[MS2] α-CdSO4 (remark: doubtful: it includes the strain energy of another functional's geometry): formation energy = -1.45 eV/atom [experimental value: formation enthalpy -926.17 kJ/mol (298 K)]
[PBE+U] V2SrP4O14 [P-1, triclinic]: volume = 13.0 Å³/atom
[DFT (PBE)] Sn2Rb2H5Br [P4/mmm, tetragonal], at 2 GPa: change in volume = -9.277 %
[r2SCAN+D3(BJ)] gray tin (Sn): volume = 34.8 Å³/atom [experimental value: volume 34.19 Å³/atom (diffraction)]
[optB88-vdW] RuMoSi [F-43m, cubic] (remark: without LO-TO splitting): highest zone-center phonon = 307 cm-1
[DFT (LDA)] Co4GeSi3 [P21], +1% uniaxial strain along [001] (remark: doubtful): density of states within about 0.4 eV of the Fermi level = 0.373 states/eV per atom
[DFT (r2SCAN)] WSe2, free-standing 2D crystal: lattice constant a = 3.317 Å, mean distance to the nearest neighbour = 2.536 Å, height between the outermost atoms = 3.325 Å
[PET-OMAD-S (machine-learned potential)] NbMg14Na [P-6m2, hexagonal], (11-20)-plane biaxial strain: +3%: energy relative to the unstrained cell = 8.888 meV/atom, mean in-plane stress, positive in tension = 2.082 GPa